First-principles data

[r2SCAN+rVV10] OsTeS (space group P2_13): elastic shear modulus = 114 GPa, Young's modulus (Y) = 278 GPa
[r2SCAN+rVV10] Zn2In3Sn2N7 (zinc indium tin nitride) (space group P3): elastic shear modulus = 59 GPa, Young's modulus (Y) = 155 GPa
[r2SCAN+rVV10] TmMg2SbN4 (space group P2/c): elastic shear modulus = 136 GPa, Young's modulus (Y) = 325 GPa
[DFT (r2SCAN)] Re7CN2 (space group P-3m1): elastic shear modulus = 236 GPa, Young's modulus (Y) = 596 GPa
[DFT (r2SCAN)] GeO2 (space group R-3): elastic shear modulus = 13 GPa, Young's modulus (Y) = 30 GPa; vs measured: GeO2 (amorphous, glass): Young's modulus = 43.3 GPa; GeO2 (amorphous, vitreous): shear modulus = 18.1 GPa (298 K)
[DFT (r2SCAN)] Mg9Ge2S8 (space group R3m): elastic shear modulus = 22 GPa, Young's modulus (Y) = 59 GPa
[r2SCAN+U+rVV10] Fe2Mo3O12 (iron molybdenum oxide) (space group P-1): elastic shear modulus = 26 GPa, Young's modulus (Y) = 64 GPa
[DFT (r2SCAN)] CaLaMgPN4 (space group I-4): elastic shear modulus = 48 GPa, Young's modulus (Y) = 129 GPa
[DFT (r2SCAN)] ScAl3F12 (scandium aluminum fluoride) (space group R-3c): elastic shear modulus = 49 GPa, Young's modulus (Y) = 98 GPa
[DFT (r2SCAN)] V3GaC2 (vanadium gallium carbide) (space group P6_3/mmc): elastic shear modulus = 152 GPa, Young's modulus (Y) = 370 GPa
[DFT (r2SCAN)] WC-type NbN (space group P-6m2): elastic shear modulus = 225 GPa, Young's modulus (Y) = 551 GPa; vs measured: NbN (hexagonal epsilon, P63/mmc): shear modulus = 201 GPa (ceramic, 300 K, ultrasonic measurements), Young's modulus = 510 GPa (ceramic, 300 K, ultrasonic measurements)
[DFT (r2SCAN)] LuMgCu4 intermetallic (space group F-43m): elastic shear modulus = 54 GPa, Young's modulus (Y) = 139 GPa
[DFT (r2SCAN)] Ac2Se3 (actinium selenide) (space group Pnma): elastic shear modulus = 28 GPa, Young's modulus (Y) = 72 GPa
[DFT (r2SCAN)] Ni5B3 (nickel boride) (space group I4/mcm): elastic shear modulus = 98 GPa, Young's modulus (Y) = 262 GPa
[DFT (r2SCAN)] NiW4S8 (nickel tungsten sulfide) (space group P2_1/m): elastic shear modulus = 35 GPa, Young's modulus (Y) = 86 GPa
[DFT (r2SCAN)] LiPt2Be intermetallic (space group Fm-3m): elastic shear modulus = 92 GPa, Young's modulus (Y) = 236 GPa
[DFT (r2SCAN)] W7As2 (tungsten arsenide) (space group I4/mmm): elastic shear modulus = 54 GPa, Young's modulus (Y) = 136 GPa
[DFT (r2SCAN)] PdCd (space group P4/mmm): elastic shear modulus = 46 GPa, Young's modulus (Y) = 124 GPa
[DFT (r2SCAN)] Ir4Sb3Te5 (space group R3): elastic shear modulus = 81 GPa, Young's modulus (Y) = 202 GPa
[DFT (r2SCAN)] Pd2AgHg (space group P4/mmm): elastic shear modulus = 36 GPa, Young's modulus (Y) = 100 GPa
[r2SCAN+rVV10] La3ZnAlSeS6 (space group P2_1): elastic shear modulus = 32 GPa, Young's modulus (Y) = 82 GPa
[r2SCAN+rVV10] RbKCuP (rubidium potassium copper phosphide) (space group P2_1/m): elastic shear modulus = 12 GPa, Young's modulus (Y) = 31 GPa
[DFT (PBEsol)] ScTi2O4 (scandium titanium oxide) (space group Cmmm): elastic shear modulus = 106 GPa, Young's modulus (Y) = 266 GPa
[DFT (r2SCAN)] Na2Mo3S4 (sodium molybdenum sulfide) (space group P-1): elastic shear modulus = 36 GPa, Young's modulus (Y) = 88 GPa